PET-MAD-S 1.6 (machine-learned potential) run on ordered In0.25Al0.75 (P-6m2, hexagonal), in the CdAl3 lattice (remark: without LO-TO splitting) finished: highest zone-center phonon frequency = 331 cm-1
DFT-PBEsol run on ordered Mg0.5Zn0.5O (P3m1, trigonal), (0001)-plane biaxial strain: +3% finished: lowest optical phonon at the zone centre (negative if imaginary) = 145.3 cm⁻¹, mean electronic relative permittivity = 3.900, long-wavelength refractive index (mean over directions) = 1.975
r²SCAN+rVV10 run on h-BN (P63/mmc), +0.75% biaxial strain in the (0001) plane finished: energy relative to the unstrained cell = 3.254 meV/atom, mean in-plane stress, positive in tension = 8.175 GPa
DFT-PBE run on CrCl3, free-standing 2D crystal finished: largest spin moment on one atom = 3.136 μB
PET-OMat-S (machine-learned potential) run on PbSb2O6-type SrSb2O6 (P-31m), -3.6% biaxial strain in the (0001) plane finished: volume = 14 Å³/atom; vs measured: unstrained SrSb2O6 (P-31m): volume = 14.35 Å³/atom (294 K, diffraction)
DFT-r2SCAN run on Cd3SeTe2 (P3m1, trigonal) finished: calculated smallest direct gap = 0.714 eV
DFT-r2SCAN run on B20 RuGe, at a pressure of 1.5 GPa finished: melting point = 1656 K; vs measured: RuGe (P213) at ambient pressure: melting point = 1778 K (differential thermal analysis)
HSE06@PBE run on chalcopyrite AgGaS2 (I-42d) finished: calculated smallest direct gap = 2.025 eV; vs measured: band gap = 2.73 eV (chalcopyrite, 300 K)
PW91 run on Ti2CoAuP2 (Pmn21, orthorhombic), in the Mn2CoAuP2 lattice finished: density of states within about 0.4 eV of the Fermi level = 0.786 states/eV per atom
DFT-PBE run on RuSi2 (Fm-3m, cubic) (remark: without LO-TO splitting) finished: highest zone-center phonon frequency = 252 cm-1
LAK run on W3TeO12 (Amm2, orthorhombic) finished: calculated smallest direct gap = 1.942 eV
DFT-PBE run on CoNi3Si8 (P4/mmm), -1% biaxial strain in the (001) plane finished: volume = 13 Å³/atom
GFN1-xTB (tight binding) run on Sn4Ge3Si5 (Cm, monoclinic), (100)-plane biaxial strain: +1% finished: energy relative to the unstrained cell = 1.347 meV/atom, mean in-plane stress, positive in tension = 0.764 GPa
SCAN run on SnSi2O6 (C222, orthorhombic) finished: calculated band gap = 3.7 eV
DFT-PBEsol run on ScBi2FeO6 (R3), +2.4% uniaxial strain along [0001], other dimensions held finished: mean distance to the nearest neighbour = 2.058 Å, shortest distance from Bi to its first shell of neighbours = 2.276 Å, longest distance from Bi to its first shell of neighbours = 2.520 Å
DFT-PBEsol run on TaW5N6 (P3m1, trigonal), in the TaNb5N6 lattice finished: density of states within about 0.4 eV of the Fermi level = 0.737 states/eV per atom
DFT-r2SCAN run on NaAlGe (F-43m, cubic) finished: bulk modulus = 51 GPa
DFT-PBEsol run on YSc2In2N5 (R3m, rhombohedral), (0001) in-plane biaxial strain of +2%, no out-of-plane cell relaxation finished: mean distance to the nearest neighbour = 2.320 Å, shortest distance from Sc to its first shell of neighbours = 2.278 Å, longest distance from Sc to its first shell of neighbours = 2.337 Å
DFT-PBE run on CrSb2 (Pnn2, orthorhombic), -3.6% uniaxial deformation along [010] finished: density of states within about 0.4 eV of the Fermi level = 0.346 states/eV per atom, largest spin moment on one atom = 2.267 μB; vs measured: unstrained CrSb2 (phase not stated): ordered moment = 1.94 μB (for Cr, 4 K, neutron diffraction)
PBE+D3(BJ) run on ordered SnS1.5Se0.5 (Cm, monoclinic) finished: lattice constant a = 24.40 Å, lattice constant b = 3.711 Å, lattice constant c = 6.421 Å, density = 4.886 g/cm³, mean distance to the nearest neighbour = 2.610 Å
DFT-PBE run on TiMoS5 (Pm) finished: density = 3.116 g/cm³, mean distance to the nearest neighbour = 2.330 Å, lattice constant a = 4.651 Å, lattice constant b = 4.557 Å, lattice constant c = 7.723 Å, β of the conventional cell = 98.06 °
DFT-PBEsol run on Al2NP (R3m, rhombohedral) finished: lowest optical phonon at the zone centre (negative if imaginary) = 148.1 cm⁻¹
RPBE+D3 run on KNaH2 (P4/mmm) (remark: without LO-TO splitting) finished: highest zone-center phonon frequency = 760 cm-1
DFT (LDA) run on ordered Hf0.25Ti0.75Si0.5Ge0.5 (Pm, monoclinic), -2% uniaxial deformation along [100] finished: calculated band gap = 0.0 eV